Computed values

In2PAs [R3m], +2.4% (11-20) biaxial strain
functional: PBE
strain along the (11-20) plane normal: -1.434 %

zirconium hafnium oxide (ZrHfO4) [P4/mmm], keeping the ZrTiO4 lattice
functional: PBE
hole effective mass (harmonic mean over directions): 0.704 m₀

PbSiGe2 [P1], ordered P1 structure with 58% unlike-atom pairs
functional: PBE
E_form: 0.21 eV per atom

tantalum niobium oxide (TaNbO5) [P2_1/m]
functional: PBEsol
E_form: -2.80 eV per atom

KNCO [R3m]
functional: PBEsol
atomic volume: 19.7 Å³ per atom

scandium aluminum oxide (ScAlO3) [Cm]
functional: PBEsol
density ρ: 3.591 g/cm³
mean nearest-neighbour (NN) spacing: 1.866 Å
lattice parameter a: 12.50 Å
b: 3.106 Å
c-axis length: 5.912 Å
β (conventional cell): 104.8 degrees
experimental value: ScAlO3 (perovskite, Pnma): density = 4.28 g/cm³

YSc2In2N5 [Cmcm]
functional: PET-OMAD-S (machine-learned potential)
transverse elastic wave velocity in the polycrystal: 4.156 km/s
Debye temperature ΘD from the average sound velocity: 592.8 K

Heusler MnCo2Si [Fm-3m]
functional: PBE
net magnetization: 1.25 μB/atom
experimental value: saturation moment per atom = 1.225 μB